ZrMg6S8 (Fm-3m) by HSE06 hybrid DFT (remark: doubtful: it includes the strain energy of another functional's geometry) -> formation energy -1.6 eV/atom
SrTe (P6_3/mmc), uniaxially strained by -2.4% along [11-20] by HSE06 hybrid DFT -> calculated band gap 2.5 eV; vs experimental value: unstrained SrTe (Fm-3m): smallest direct gap 3.6 eV (optical spectroscopy)